{"formula": "rock-salt ZrC", "sg": "Fm-3m", "case": "+4.5% uniaxial strain along [001], other dimensions held", "xc": "PBE", "remark": "without LO-TO splitting", "top optical phonon [cm⁻¹]": 414, "observed": "unstrained ZrC (Fm-3m): zone-centre TO phonon 13 THz (zone-centre optical mode, TO and LO not distinguished)"}
{"formula": "ordered Hf0.75Ti0.25N", "sg": "R-3m, no. 166", "case": "biaxially strained by +3% in the (0001) plane", "xc": "r2SCAN", "volume [Å³ per atom]": 11}
{"formula": "Na2IrO3", "sg": "C2/m", "case": "+2.4% uniaxial strain along [010]", "xc": "PBEsol", "lattice constant a [Å]": 5.417, "lattice constant b [Å]": 9.663, "lattice constant c [Å]": 5.539, "density [g/cm³]": 6.974, "mean distance to the nearest neighbour [Å]": 2.115, "shortest distance from Ir to its first shell of neighbours [Å]": 2.031, "observed": "Na2IrO3 (monoclinic honeycomb, C2/m): a = 5.427, b = 9.395, c = 5.614 Å (single crystal, x-ray diffraction, on the paper's own axes)"}
{"formula": "ordered In0.25Ga0.25Al0.5P", "sg": "P-42m, no. 111", "xc": "PBE", "energy of formation [eV per atom]": -0.5}
{"formula": "Ga4Al3P7", "sg": "R3m", "case": "-1% biaxial strain in the (0001) plane", "xc": "PET-OMat-S (machine-learned potential)", "volume [Å³ per atom]": 21}
{"formula": "Cu2Se", "sg": "Cmcm, no. 63", "case": "using the Cu2S cell parameters", "xc": "r2SCAN", "mean distance to the nearest neighbour [Å]": 2.280, "mean distance from the Se site to its 5 nearest neighbours [Å]": 2.291}
{"formula": "C2Hf5N3", "sg": "R-3m, no. 166", "case": "biaxially strained by -1.5% in the (0001) plane", "xc": "PBE", "density of states within about 0.2 eV of the Fermi level [states/eV per atom]": 0.226, "energy relative to the unstrained cell [meV/atom]": 9.572, "mean in-plane stress, positive in tension [GPa]": -8.451}
{"formula": "ordered Mg0.75Zn0.25O", "sg": "Pm-3m, no. 221", "case": "biaxially strained by +2% in the (001) plane", "xc": "r2SCAN", "volume [Å³ per atom]": 10}
{"formula": "GaP", "sg": "R-3m", "case": "+1% biaxial strain in the (11-20) plane", "xc": "r2SCAN+D4", "energy relative to the unstrained cell [meV/atom]": 2.430, "mean in-plane stress, positive in tension [GPa]": 1.912}
{"formula": "C3Hf2N2NbZr2", "sg": "Imm2, no. 44", "case": "(100)-plane biaxial strain: -4.5%, cell clamped out of plane", "xc": "r2SCAN", "mean distance to the nearest neighbour [Å]": 2.182, "shortest distance from N to its first shell of neighbours [Å]": 2.182, "longest distance from N to its first shell of neighbours [Å]": 2.283}
{"formula": "spinel ZnCr2S4", "sg": "Fd-3m", "case": "-1.5% uniaxial strain along [001]", "xc": "PET-OMat-S (machine-learned potential)", "volume [Å³ per atom]": 18, "observed": "unstrained ZnCr2S4 (Fd-3m): volume 17.72 Å³/atom (diffraction)"}
{"formula": "InGaTeSe", "sg": "Ima2", "xc": "SevenNet-l3i5 (machine-learned potential)", "energy of formation [eV per atom]": -0.4}
{"formula": "GeSb2Te4", "case": "freestanding sheet", "xc": "LDA", "ionization potential [eV]": 5.0}
{"formula": "Mg6WSO12", "sg": "R-3", "xc": "r2SCAN", "energy of formation [eV per atom]": -2.5}
{"formula": "Ge2HfNiSi2", "sg": "F222, no. 22", "case": "pressure: 3 GPa", "xc": "PBE", "density of states within about 0.2 eV of the Fermi level [states/eV per atom]": 0.558}
{"formula": "Cd", "sg": "Fm-3m, no. 225", "xc": "vdW-DF-cx", "density of states within about 0.2 eV of the Fermi level [states/eV per atom]": 0.353}
{"formula": "ZnCdRh4O8", "sg": "F-43m", "xc": "HSE06@PBE", "calculated smallest direct gap [eV]": 2.331}
{"formula": "artroeite (AlF3H2O2Pb)", "case": "biaxially strained by -1.2% in the (001) plane", "xc": "CHGNet 0.3.0 (machine-learned potential)", "energy relative to the unstrained cell [meV/atom]": 0.869, "mean in-plane stress, positive in tension [GPa]": -1.023}
{"formula": "ordered GaSe0.25S0.75", "case": "freestanding sheet, uniaxially strained in-plane by +1.6%, normal to a shortest lattice vector, remaining dimensions unchanged", "xc": "HSE06@PBE", "calculated smallest direct gap [eV]": 3.024}
{"formula": "ScInAl2N4", "sg": "P3m1", "case": "-2.25% biaxial strain in the (11-20) plane, other dimensions held", "xc": "PBE", "static permittivity": 11}
{"formula": "IMgScTe2", "sg": "I-4m2, no. 119", "xc": "PBEsol", "volume [Å³ per atom]": 34}
{"formula": "N6Nb5", "sg": "P6_3/mcm, no. 193", "case": "+1.2% uniaxial strain parallel to [11-20]", "xc": "PBEsol", "remark": "doubtful", "density of states within about 0.4 eV of the Fermi level [states/eV per atom]": 0.287}
{"formula": "La2O7Si2", "sg": "Fd-3m, no. 227", "xc": "MACE-MPA-0+D3(BJ) (machine-learned potential)", "volume [Å³ per atom]": 11, "observed": "La2O7Si2 (P-1): volume 13.17 Å³/atom (diffraction)"}
{"formula": "GeO8PbSi2", "sg": "C2/m, no. 12", "xc": "PBEsol", "bulk modulus [GPa]": 231}
{"formula": "ordered Ge0.125Si0.875", "sg": "Pm, no. 6", "case": "-2.4% uniaxial strain parallel to [001]", "xc": "r2SCAN", "volume [Å³ per atom]": 20}
{"formula": "ordered MnSe0.25Te0.75", "sg": "P4mm, no. 99", "case": "biaxially strained by +1% in the (001) plane", "xc": "rev-vdW-DF2", "lattice constant a [Å]": 4.104, "lattice constant c [Å]": 11.95, "density [g/cm³]": 5.625, "mean distance to the nearest neighbour [Å]": 2.592, "shortest distance from Te to its first shell of neighbours [Å]": 2.657, "longest distance from Te to its first shell of neighbours [Å]": 2.662}
{"formula": "CuCdS2", "sg": "P-4m2", "case": "at 4 GPa", "xc": "PBE", "lattice constant a [Å]": 3.901, "lattice constant c [Å]": 5.376, "density [g/cm³]": 4.872, "mean distance to the nearest neighbour [Å]": 2.318, "shortest distance from Cu to its first shell of neighbours [Å]": 2.261, "longest distance from Cu to its first shell of neighbours [Å]": 2.261}
{"formula": "ordered Hg0.25Zn0.75S0.75Se0.25", "sg": "P3m1, no. 156", "xc": "Stillinger-Weber (force field)", "bulk modulus [GPa]": 78}
{"formula": "LiGaSSe", "sg": "I212121", "xc": "SevenNet-0 (machine-learned potential)", "shear modulus (Hill average) [GPa]": 17.09, "Young's modulus (Hill average) [GPa]": 44.03, "Poisson's ratio (Hill average)": 0.288, "longitudinal speed of sound in a polycrystal [km/s]": 4.051, "transverse speed of sound in a polycrystal [km/s]": 2.210, "elastic Debye temperature [K]": 260.8}
{"formula": "ordered Ge0.25Si0.75O2", "sg": "P321, no. 150", "xc": "PBE+D3", "remark": "doubtful: it includes the strain energy of another functional's geometry", "energy relative to the P3 order [meV/atom]": -4.097}
{"formula": "ordered Hf0.5Zr0.5GeO4", "sg": "Cm, no. 8", "xc": "MACE-MPA-0 (machine-learned potential)", "remark": "without LO-TO splitting", "top optical phonon [cm⁻¹]": 775}
{"formula": "MoSe4Ta", "sg": "P-6m2, no. 187", "xc": "PBE", "density of states within about 0.2 eV of the Fermi level [states/eV per atom]": 0.435}